Computed values

- cooperite (platinum monosulfide): HSE06+D3 calculated minimum direct band gap 1.91 eV; vs lab value: band gap 1.4 eV (powder, diffuse reflectance)
- YAlO<sub>3</sub> (yttrium orthoaluminate) (Pnma): HSE06 hybrid DFT calculated minimum direct band gap 7.45 eV
- NiO (Fm-3m): r²SCAN0 E<sub>f</sub> -1.89 eV atom⁻¹; vs lab value: formation enthalpy -244 kJ/mol (298 K)
- Ba2 In1 Te5 Y1 (Cmc2<sub>1</sub>): RPBE E<sub>f</sub> -1.32 eV atom⁻¹
- cubic strontium titanium oxide: RPBE E<sub>f</sub> -2.94 eV atom⁻¹; vs lab value: formation enthalpy -398.9 kcal/mol
- vacancy-ordered double perovskite rubidium hexabromostannate: r²SCANh calculated minimum direct band gap 2.38 eV
- Ca2CuO3 (Immm): r²SCAN+U mean atomic volume 12.4 Å3/atom; vs lab value: volume 12.56 Å³/atom (diffraction)
- α-chromium metal: OFR2 mean atomic volume 11.7 Å3/atom; vs lab value: volume 11.99 Å³/atom (diffraction)
- spinel manganese thiochromite (Fd-3m): MS2 speed of sound for longitudinal waves 6.08 km s⁻¹, transverse speed of sound 3.15 km s⁻¹, Debye temperature θ<sub>D</sub> 396 K
- Ca1 Cu1 O7 P2 (P2<sub>1</sub>/c): DFT (PBE) spin contribution to the Cu magnetic moment 0.64 μ_B
- antifluorite potassium monoxide: rev-vdW-DF2 calculated minimum direct band gap 2.26 eV
- Li<sub>2</sub>GeO<sub>3</sub> (lithium metagermanate) (Cmc2<sub>1</sub>): r2SCAN meta-GGA static ε<sub>r</sub> 6.3; vs lab value: static permittivity 9.5